[DFT-PBEsol] hexagonal cadmium(II) telluride (P6_422, #181): volume = 30 Å3/atom [measured: CdTe (F-43m): volume = 34.01 Å³/atom (diffraction)]
[PBE+D3(BJ)] rhombohedral ReSTe (R3m, #160), 2 GPa: volume = 19 Å3/atom [measured: ReSTe (F-43m) at ambient pressure: volume = 21.11 Å³/atom (296 K, diffraction)]
[SevenNet-l3i5 (machine-learned potential)] LaZnSbS (P4/nmm) (remark: doubtful: it relaxed to a cell whose proportions differ from the given one's by over 8%): volume = 25 Å3/atom
[DFT-PBEsol] HfWTi2O8 (Pmmm): volume = 11 Å3/atom
[DFT-PBE] monoclinic Ni2PdRuGe4 (Pm, #6), (001)-plane biaxial strain: -1.5%: volume = 15 Å3/atom
[DFT-r2SCAN] Ni2In-type InCu2: volume = 15 Å3/atom
[DFT-PBEsol] tetragonal Fe3MnCe4Si4 (P-4m2, #115): volume = 18 Å3/atom
[GFN1-xTB (tight binding)] Chevrel phase CaMo6S8, uniaxial [0001] strain of +1.6%: volume = 18 Å3/atom
[RPBE] hexagonal Mo2Zr3Si3 (P6_3/mcm, #193): volume = 17 Å3/atom
[revPBE+D3(BJ)] rhombohedral ZnHg4SeTe4 (R3m, #160): volume = 33 Å3/atom
[PET-MAD-S 1.6 (machine-learned potential)] cubic cesium tin tribromide (Pm-3m, #221), (111)-plane biaxial strain: +1.2%: volume = 40 Å3/atom
[DFT-PBE] cubic TlSr (Pm-3m, #221) (remark: doubtful): volume = 35 Å3/atom [measured: volume = 32.58 Å³/atom (diffraction)]